LAK gives ordered Hg0.5Mg0.5Te [R3m] an average volume per atom of 36.2 Å³ per atom.
DFT-PBEsol predicts that Ti4SnSiC2 [P-6m2] has an average volume per atom of 13.6 Å³ per atom.
EAM (force field) gives Pt5NiAu4 [P4/mmm] (remark: doubtful: it relaxed to a cell whose proportions differ from the given one's by over 8%) an average volume per atom of 15.3 Å³ per atom.
EAM (force field) gives Mo2NiPt [Pmm2] an average volume per atom of 14.8 Å³ per atom.
DFT-PBEsol predicts that Sc4SeO2 [R-3m] has an average volume per atom of 15.1 Å³ per atom.
DFT-PBEsol gives Ag3Cu2NiIn2 [R3m] (at 5 GPa) an average volume per atom of 15.0 Å³ per atom.
SOGGA11 predicts that ZnN4H8Cl2 [C2/m] (remark: doubtful: it relaxed to a cell whose proportions differ from the given one's by over 8%) has an average volume per atom of 13.5 Å³ per atom. Measurements on ZnN4H8Cl2 (C2/m) find a volume of 9.44 Å³/atom (diffraction).
DFT (r2SCAN) predicts that PdAgZnIn [F-43m] has an average volume per atom of 16.6 Å³ per atom.
DFT (r2SCAN) gives Ru4Cu [Immm] (+1.2% (001) biaxial strain) an average volume per atom of 13.5 Å³ per atom.
DFT (r2SCAN) gives Mg2IrZnO6 [R3] an average volume per atom of 10.4 Å³ per atom.
DFT-PBEsol gives Zr3TiTa2Ge4 [Amm2] an average volume per atom of 17.4 Å³ per atom.
PET-OMat-S (machine-learned potential) gives ordered Sr0.25Ca0.75Au [P3m1] an average volume per atom of 30.8 Å³ per atom.
DFT (r2SCAN) gives Ag2Cu2Al [Imm2] (-2% axial strain in the [100] direction) an average volume per atom of 14.4 Å³ per atom.
PET-OMAD-S (machine-learned potential) predicts that In3AlP2Sb2 [P3m1] (-1% (10-10) biaxial strain) has an average volume per atom of 28.0 Å³ per atom.
DFT (r2SCAN) gives Ba2CPNIBr [Pm] an average volume per atom of 32.7 Å³ per atom.
optB88-vdW predicts that Ba2ZnAl [Imm2] (-0.75% (100) biaxial strain) has an average volume per atom of 33.0 Å³ per atom.
PBEsol+U gives CsMnBr3 [P6_3/mmc] (-1% (0001) biaxial strain) (remark: not the ground state) an average volume per atom of 31.7 Å³ per atom. As measured, unstrained CsMnBr3 (P63/mmc) has a volume of 32.76 Å³/atom (diffraction).
SevenNet-l3i5 (machine-learned potential) predicts that VCrIr6 [P4/mmm] has an average volume per atom of 14.1 Å³ per atom.
rev-vdW-DF2 predicts that HgS [P3121] has an average volume per atom of 21.3 Å³ per atom. When HgS (P3121) is measured, the volume is 23.55 Å³/atom (diffraction).
DFT-PBEsol predicts that SrCaFeGeO6 [F-43m] has an average volume per atom of 10.8 Å³ per atom.
DFT-PBEsol gives Sc2LiAgSe4 [Ima2] an average volume per atom of 20.7 Å³ per atom.
PET-OMat-S (machine-learned potential) predicts that Y3Sc3Ga2N8 [R3m] has an average volume per atom of 12.3 Å³ per atom.
rVV10 gives PdSnSe4 [C2/m] (started as C2/m) an average volume per atom of 24.3 Å³ per atom.
DFT (r2SCAN) gives VRhCoIr [Pmmm] (+1.6% (001) biaxial strain) an average volume per atom of 12.9 Å³ per atom.
SevenNet-0 (machine-learned potential) predicts that Zn4ScAlO7 [P6_3/mmc] has an average volume per atom of 11.8 Å³ per atom.
DFT (r2SCAN) predicts that Ca4Pd3Zn [Pmm2] has an average volume per atom of 24.2 Å³ per atom.
DFT (r2SCAN) predicts that TiRh [P4/mmm] (+2% (001) biaxial strain) has an average volume per atom of 14.9 Å³ per atom. Experiment gives unstrained TiRh (P4/mmm) a volume of 14.95 Å³/atom (diffraction).
MACE-MPA-0 (machine-learned potential) gives tetragonal Mo2B (+3% (100) biaxial strain) an average volume per atom of 12.5 Å³ per atom. In the lab, unstrained Mo2B (I4/mcm) shows a volume of 12.15 Å³/atom (diffraction).
DFT-PBEsol gives Ru6Al4SiGe [C2/m] an average volume per atom of 13.0 Å³ per atom.
N12 predicts that Pb4Sn3S6Se [Cm] (external pressure of 1 GPa) has an average volume per atom of 25.4 Å³ per atom.
DFT-PBEsol predicts that WSe3O12 [C2] has an average volume per atom of 9.8 Å³ per atom.
hybrid DFT (HSE06) gives Ti4PtNiAl6 [Imm2] (-0.5% (001) biaxial strain) an average volume per atom of 14.9 Å³ per atom.